Simulation summary

NbWSi4 (Amm2) | LDA | density of states within about 0.2 eV of the Fermi level 0.568 states/eV per atom
CaSrRu2O6 (Fm-3m) | GGA-PBEsol | density of states within about 0.2 eV of the Fermi level 0.499 states/eV per atom | spin polarisation near the Fermi level 8.76 % | largest spin moment on one atom 1.119 μB
In3NPAs (P3m1) | GGA-PBE | density of states within about 0.2 eV of the Fermi level 0.121 states/eV per atom
NbTe2 (niobium ditelluride), nanosheet, at the lattice parameters of VTe2 | LDA (remark: doubtful) | density of states within about 0.2 eV of the Fermi level 0.818 states/eV per atom
Ti4CdSnC2 (P-6m2), biaxially strained by +2.4% in the (0001) plane, cell otherwise fixed | LDA | density of states within about 0.2 eV of the Fermi level 0.441 states/eV per atom | energy relative to the unstrained cell 16.61 meV/atom | mean in-plane stress, positive in tension 8.420 GPa
TiTa2 (P-3m1) | LDA | density of states within about 0.2 eV of the Fermi level 1.612 states/eV per atom
Cd3CS (Pmmm) | GGA-PBE | density of states within about 0.2 eV of the Fermi level 0.058 states/eV per atom
Hf2ZrC2N (P3m1), -1.2% isotropic strain within the (0001) plane | RPBE | density of states within about 0.2 eV of the Fermi level 0.167 states/eV per atom
BaMnGe (P4/nmm), -2.4% isotropic strain within the (001) plane | r²SCAN | density of states within about 0.2 eV of the Fermi level 0.382 states/eV per atom | largest spin moment on one atom 3.815 μB [measured: unstrained BaMnGe (P4/nmm): ordered moment = 3.7 μB (for Mn, by neutron diffraction)]
Ti2Nb2VN5 (I4mm), +2% isotropic strain within the (100) plane | LDA | density of states within about 0.2 eV of the Fermi level 0.523 states/eV per atom
TiBiFe2O6 (R3) | GGA-PBEsol | density of states within about 0.2 eV of the Fermi level 0.775 states/eV per atom | spin polarisation near the Fermi level 18.25 % | largest spin moment on one atom 3.515 μB
ZrSnSe4, nanosheet, biaxial in-plane strain ε = -1.2% | GGA-PBEsol | density of states within about 0.2 eV of the Fermi level 0.199 states/eV per atom | energy relative to the unstrained cell 2.809 meV/atom | mean in-plane stress, positive in tension -0.918 N/m
SbGaNP (Pm), uniaxial strain ∥ [001]: -0.75% | r2SCAN+D4 | density of states within about 0.2 eV of the Fermi level 0.094 states/eV per atom
NiPb3P4 (I-42m) | r²SCAN | density of states within about 0.2 eV of the Fermi level 0.219 states/eV per atom
TiVGe2Si2 (F222) | LDA | density of states within about 0.2 eV of the Fermi level 0.337 states/eV per atom
Hf2Ta2NbC5 (R-3m), biaxially strained by +2% in the (0001) plane, cell otherwise fixed | rSCAN | density of states within about 0.2 eV of the Fermi level 0.245 states/eV per atom
NiAs-type aluminium phosphide, -0.5% isotropic strain within the (0001) plane | GGA-PBEsol | density of states within about 0.2 eV of the Fermi level 0.175 states/eV per atom | mean Fermi velocity 5.691 10⁵ m/s | energy relative to the unstrained cell 0.590 meV/atom | mean in-plane stress, positive in tension -1.237 GPa
Pt2Cu2Al (I4/mmm) | GGA-PBE | density of states within about 0.2 eV of the Fermi level 0.217 states/eV per atom
HfZrMo4 (F-43m) | LDA+SOC | density of states within about 0.2 eV of the Fermi level 0.563 states/eV per atom
Hf4NbC5 (R-3m), on the lattice of Ta4NbC5 | PW91 | density of states within about 0.2 eV of the Fermi level 0.224 states/eV per atom
AlNbCSi (R3m) | vdW-DF-cx | density of states within about 0.2 eV of the Fermi level 0.283 states/eV per atom | mean Fermi velocity 5.824 10⁵ m/s
ZrTiSe2Te2 (P2/m), biaxially strained by -2.4% in the (001) plane, cell otherwise fixed | LDA | density of states within about 0.2 eV of the Fermi level 0.321 states/eV per atom | energy relative to the unstrained cell 9.939 meV/atom | mean in-plane stress, positive in tension -2.879 GPa
TaNb2TiN4 (R3m) | LAK | density of states within about 0.2 eV of the Fermi level 0.433 states/eV per atom
L1₁-ordered PtCu | optB86b-vdW | density of states within about 0.2 eV of the Fermi level 0.431 states/eV per atom | mean Fermi velocity 7.329 10⁵ m/s
CsBaSb4 (Pm), +1% isotropic strain within the (100) plane | PBE+D3 | density of states within about 0.2 eV of the Fermi level 0.312 states/eV per atom
SiSn (Pm-3m) | LAK | density of states within about 0.2 eV of the Fermi level 0.507 states/eV per atom | mean Fermi velocity 14.82 10⁵ m/s
Co2ZrSi2 (I4/mmm), -1% isotropic strain within the (001) plane | GGA-PBEsol | density of states within about 0.2 eV of the Fermi level 0.469 states/eV per atom | energy relative to the unstrained cell 3.276 meV/atom | mean in-plane stress, positive in tension -3.907 GPa
CoNiSi4 (P4/mmm) | RPBE | density of states within about 0.2 eV of the Fermi level 0.186 states/eV per atom
ScTaGa2As2 (F222), +1% biaxial strain in the (100) plane | GGA-PBEsol | density of states within about 0.2 eV of the Fermi level 0.406 states/eV per atom | energy relative to the unstrained cell 2.648 meV/atom | mean in-plane stress, positive in tension 2.561 GPa
hcp Fe (P63/mmc) | AM05 (remark: doubtful) | density of states within about 0.2 eV of the Fermi level 1.247 states/eV per atom | mean Fermi velocity 3.630 10⁵ m/s
VHI (P6_3/mmc) | LDA | density of states within about 0.2 eV of the Fermi level 1.252 states/eV per atom | spin polarisation near the Fermi level 100 % | largest spin moment on one atom 2.544 μB
WTiSSe3 (P3m1) | r2SCAN+rVV10 | density of states within about 0.2 eV of the Fermi level 0.138 states/eV per atom